Simulation summary

Within hybrid DFT (HSE06), Li2PbHgTe4 (I-42m) is found to have a calculated bandgap energy of 0.58 eV.
Within hybrid DFT (HSE06), (H3O)2(NO2)(NO3)3 (P21, no. 4) is found to have a calculated bandgap energy of 4.88 eV.
As measured, Lu2Si2O7 (C2/m) has an optical gap of 7.15 eV (10 K, exciton peak in synchrotron VUV luminescence excitation). Lu2Si2O7 (P41212) was studied in hybrid DFT (HSE06), where its calculated bandgap energy equals 7.00 eV.
In the lab, MgO (Fm-3m) shows a band gap of 7.8 eV (direct). Within hybrid DFT (HSE06), MgO (P63/mmc, no. 194) is found to have a calculated bandgap energy of 5.92 eV.
Experiment gives MgSiAs2 (I-42d) a band gap of 1.83 eV. chalcopyrite MgSiAs2 (I-42d, no. 122) was studied in hybrid DFT (HSE06), where its calculated bandgap energy equals 1.82 eV.
Within hybrid DFT (HSE06), Be4TeSe3 (Pmn21, no. 31) is found to have a calculated bandgap energy of 3.70 eV.
Within r2SCAN+rVV10, CaBiO2Cl (P21/m) is found to have a calculated bandgap energy of 3.88 eV.
Within DFT (r2SCAN), Ti7C5As4 (R-3m, no. 166) is found to have a calculated bandgap energy of 0.00 eV.
Within hybrid DFT (HSE06), BaAgTeF (P4/nmm) is found to have a calculated bandgap energy of 2.52 eV.
NaCdInI2Br2 (Pnma, no. 62) was studied in hybrid DFT (HSE06), where its calculated bandgap energy equals 2.92 eV.
As6S5 (P1) was studied in hybrid DFT (HSE06), where its calculated bandgap energy equals 1.90 eV.
Within DFT (r2SCAN), GdIn7Se19S (P21, no. 4) is found to have a calculated bandgap energy of 1.55 eV.
ZnRe2N4 (Pnnm, no. 58) was studied in hybrid DFT (HSE06), where its calculated bandgap energy equals 1.03 eV.
MoZn3In8Sn4Sb15Se (Cm, no. 8) was studied in r2SCAN+rVV10, where its calculated bandgap energy equals 0.00 eV.
W2FeNiB2 (Pmn21, no. 31) was studied in DFT (r2SCAN), where its calculated bandgap energy equals 0.00 eV.
Within r2SCAN+rVV10, Bi11CmGe12Te36 (P321, no. 150) is found to have a calculated bandgap energy of 0.63 eV.
Lu4Sn3O12 (P-1, no. 2) was studied in hybrid DFT (HSE06), where its calculated bandgap energy equals 4.32 eV.
Rb2PdTe2 (Immm, no. 71) was studied in DD-RSH-CAM with spin-orbit coupling, where its calculated bandgap energy equals 1.30 eV.
In experiments on MoSeS (Janus 1H monolayer, P3m1), the optical gap is 1.75 eV (monolayer, 77 K, photoluminescence). MoSeS (P3m1) was studied in DD-r2SCANH with spin-orbit coupling, where its calculated bandgap energy equals 1.18 eV.
Sb16IF47 (Cm, no. 8) (no spin) was studied in optB86b-vdW, where its calculated bandgap energy equals 3.47 eV.
MgScZrN3 (P3112, no. 151) was studied in DFT (r2SCAN), where its calculated bandgap energy equals 0.99 eV.
CaCO3 (R3m) was studied in hybrid DFT (HSE06), where its calculated bandgap energy equals 6.15 eV.
Cu2MgGeO4 (C2/m, no. 12) was studied in hybrid DFT (HSE06), where its calculated bandgap energy equals 2.18 eV.
Within DFT (r2SCAN), Zn6BeAl10GeO24 (C2, no. 5) is found to have a calculated bandgap energy of 3.24 eV.